Calculated properties

Q: What does LDA give for FeNiB2(010) surface (P21/m) (4.5 Å film) (remark: doubtful: the k-mesh, or the interpolation on it, may be too coarse)?
A: The work function is 5.43 eV.

Task: estimate the PBEsol result for AuTl2(101) surface (I4/mcm) (8.9 Å film).
Answer: work function 3.79 eV

Q: What does PBEsol give for a (111) film of Zr3Al (about 8 Å thick, with Mg for the outermost Al)?
A: The work function is 4.14 eV.

Task: estimate the PBEsol result for a (11-20) film of calcium disilicide (about 12 Å thick, with La for the outermost Ca).
Answer: work function 3.77 eV

Task: estimate the PBEsol result for TiMo(010) surface (Cmmm) (9.2 Å film).
Answer: work function 4.72 eV

Q: What does LDA give for a (001) slab of naquite (iron monosilicide) (6.6 Å film) (remark: doubtful)?
A: The work function is 4.90 eV.

In the lab, the (111) surface of Pd (Fm-3m) shows a work function of 5.55 eV ((111) face).
Q: What does RPBE give for the (111) surface of Pd (Fm-3m) (15.7 Å film)?
A: The work function is 4.88 eV.

Task: estimate the PBEsol result for a (0001) film of Ag2Cu (about 13 Å thick ({111} on the underlying cubic axes)) (remark: doubtful: the k-mesh, or the interpolation on it, may be too coarse).
Answer: work function 4.46 eV

Task: estimate the vdW-DF-cx result for γ′-NbCo3(111) surface (6.2 Å film).
Answer: work function 4.66 eV

Q: What does PBE give for the (11-20) surface of WMoN2 (P3m1) (7.2 Å film)?
A: The work function is 3.93 eV.

Q: What does LDA give for a sheet of GeSSe (remark: doubtful)?
A: The work function is 6.09 eV.

Q: What does r2SCAN+rVV10 give for the (0001) surface of Nb3Te4 (P63/m) (7.2 Å film)?
A: The work function is 4.44 eV.